Computed values

At the LDA+U+SOC level, the (10-10) surface of CsNiI3 [P63/mmc] (6.8 Å film) (remark: not the ground state) shows a valence band maximum below the vacuum level of 4.99 eV.

At the GGA-PBEsol level, cubic Ba2DySbO6 [Fm-3m] shows a V/N of 14.9 Å³ per atom. Measurements on Ba2DySbO6 (Fm-3m) find a volume of 14.98 Å³/atom (diffraction).

According to r2SCAN+rVV10+SOC, rhombohedral Ca4N2BrI(11-20) [R-3m] (3.7 Å thick layer) has a valence band maximum below the vacuum level of 3.31 eV.

At the r²SCAN level, S substituting for Se in Y3Sb2Se [P-3m1] (1 in 4) shows a D(E) averaged from about 0.4 eV below to about 0.4 eV above EF of 0.292 states/eV per atom.

At the r2SCAN+rVV10 level, monoclinic Pt2S2SeTe [Cm] (remark: doubtful: the average over energy may be far from the value at the Fermi level itself, and can even change the other way) shows a D(E) averaged from about 0.4 eV below to about 0.4 eV above EF of 0.180 states/eV per atom.

At the GGA-PBEsol level, tetragonal VAgAl2(110) [P4/mmm] (7.8 Å thick layer) shows a D(E) averaged from about 0.2 eV below to about 0.2 eV above EF of 0.607 states/eV per atom.

According to GGA-PBEsol, monoclinic Ca2ZnCdAsP [Pm] has an E_f of -0.72 eV/atom.

At the r²SCAN level, cubic Ba2LaRuS6 [Fm-3m] (remark: not the ground state) shows a density of 4.469 g/cm3, an avg. NN distance rNN of 2.638 Å, a lattice parameter along the a axis of 10.17 Å and an average distance between each S atom and its closest neighbour of 2.350 Å.

According to r²SCAN, tetragonal In2GaP2As(100) [I-4m2] (4.1 Å thick layer) has a specific surface energy of 0.55 J/m².

According to HSE, tetragonal ZrNiSi [P4/nmm] (remark: doubtful: it includes the strain energy of another functional's geometry) has an E_f of -0.93 eV/atom.

At the r²SCAN level, Ni substituting for Zn in chalcopyrite ZnGeAs2 [I-42d] (10% Ni) shows a lattice parameter along the a axis of 5.667 Å, a c-axis lattice parameter of 11.13 Å, an average bond length at the dopant site (4 nearest neighbors) of 2.309 Å and a per-atom volume change ΔV/V0 of -0.837 %.

At the Stillinger-Weber (force field) level, rhombohedral CdHg2Zn2Te5 [R3m] shows a lowest zone-center optical phonon frequency (negative if imaginary) of 23.08 cm⁻¹.

According to r²SCAN, monoclinic Sc4Ir2Zn [C2/m] has a V/N of 19.1 Å³ per atom.

According to r²SCAN, monoclinic Nb8NiPt3 [C2/m] has a V/N of 16.6 Å³ per atom.

At the r2SCAN+SOC level, monoclinic Au2Ag3Zn6(100) [C2/m] (18.7 Å thick layer) shows a work function Φ of 4.39 eV.

At the SCAN+rVV10 level, SrPdP [P-6m2] (remark: doubtful) shows a D(E) averaged from about 0.4 eV below to about 0.4 eV above EF of 0.423 states/eV per atom.

At the WC level, trigonal SrAs2S6 [P-31m] shows a V/N of 23.7 Å³ per atom.

At the AM05 level, hexagonal MgCuP [P63mc] (remark: doubtful: it includes the strain energy of another functional's geometry) shows an E_f of -0.36 eV/atom.

At the DFT-LDA level, Ga3PAsSb [Cmc21] shows an E_f of -0.26 eV/atom.

According to HISS, Cs2AuMnBr6 [I4/mmm] has a harmonic mean of the directional hole effective masses of 0.371 m_0 and a max. atomic spin moment ms of 4.183 Bohr magnetons.

According to PBEsol+DMFT, Ni4Pd [Immm] has a calculated bandgap of 0.00 eV.

At the r²SCAN level, tetragonal NbCrN(101) [P4/nmm] (11.1 Å thick layer) shows a work function Φ of 4.24 eV.

At the HSE level, La4Pt2Pd6Al7Ni [C2] (close pair) (remark: doubtful: it includes the strain energy of another functional's geometry) shows a pairwise interaction energy ΔE_int (positive = repulsive) of -0.081 eV.

At the rVV10 level, tetragonal URh2Ge2 [P4/nmm] (remark: not the ground state) shows a D(E) averaged from about 0.2 eV below to about 0.2 eV above EF of 1.488 states/eV per atom, a spin polarization near EF of 61.19 % and a max. atomic spin moment ms of 2.017 Bohr magnetons.